Calculated properties

o-triiron boride by DFT-r2SCAN => largest atomic moment 2.67 μB, magnetisation 2.10 T, size of the spin polarisation at Fermi level 22 %, lead of parallel spins over the best other order 220 meV per magnetic atom [experiment: Fe3B (tetragonal, I-4): saturation magnetisation 1.61 T (298 K)]
WFeB in Pnma by DFT-r2SCAN => largest atomic moment 2.00 μB, magnetisation 0.00 T, size of the spin polarisation at Fermi level 0.00 %, lead of parallel spins over the best other order -65 meV per magnetic atom [experiment: ordered moment 0.8 μB (for Fe, 8 K, neutron powder diffraction)]
tetragonal intermetallic TcCoIn in I4mm by DFT-r2SCAN => largest atomic moment 1.10 μB, magnetisation 0.334 T, size of the spin polarisation at Fermi level 28 %, lead of parallel spins over the best other order 28 meV per magnetic atom
orthorhombic uranium rhodium silicide URhSi2 in Pnma by DFT-r2SCAN => largest atomic moment 2.19 μB, magnetisation 0.00 T, size of the spin polarisation at Fermi level 0.00 %, lead of parallel spins over the best other order -68 meV per magnetic atom
orthorhombic intermetallic CaLa2Bi2 in Pnma by DFT-r2SCAN => largest atomic moment 0.29 μB, magnetisation 0.12 T, size of the spin polarisation at Fermi level 61 %, lead of parallel spins over the best other order 5 meV per magnetic atom
Sc2Fe3Si in P63/mmc by DFT-r2SCAN => largest atomic moment 2.37 μB, magnetisation 0.00 T, size of the spin polarisation at Fermi level 0.00 %, lead of parallel spins over the best other order -53 meV per magnetic atom
monoclinic europium osmium silicide EuOsSi2 in P2_1/m by DFT-r2SCAN => largest atomic moment 6.66 μB, magnetisation 0.00 T, size of the spin polarisation at Fermi level 0.00 %, lead of parallel spins over the best other order -21 meV per magnetic atom
B2 HfCo in Pm-3m by DFT-r2SCAN => largest atomic moment 1.44 μB, magnetisation 0.354 T, size of the spin polarisation at Fermi level 63 %, lead of parallel spins over the best other order 34 meV per magnetic atom
orthorhombic lutetium iron germanide LuFe4Ge2 in Pnnm by DFT-r2SCAN => largest atomic moment 2.64 μB, magnetisation 1.094 T, size of the spin polarisation at Fermi level 9 %, lead of parallel spins over the best other order 21 meV per magnetic atom [experiment: ordered moment 0.44 μB (orthorhombic low-temperature phase, powder, for Fe, neutron diffraction)]
rhombohedral intermetallic Ca2MgNi16 in R3m by DFT-r2SCAN => largest atomic moment 0.68 μB, magnetisation 0.42 T, size of the spin polarisation at Fermi level 70 %, lead of parallel spins over the best other order 53 meV per magnetic atom
orthorhombic scandium manganese carbide Sc3MnC4 in Immm by DFT-r2SCAN => largest atomic moment 2.56 μB, magnetisation 0.00 T, size of the spin polarisation at Fermi level 0.00 %, lead of parallel spins over the best other order -43 meV per magnetic atom
MnNi5 in Cmmm by DFT-r2SCAN => largest atomic moment 3.53 μB, magnetisation 1.24 T, size of the spin polarisation at Fermi level 50 %, lead of parallel spins over the best other order 54 meV per magnetic atom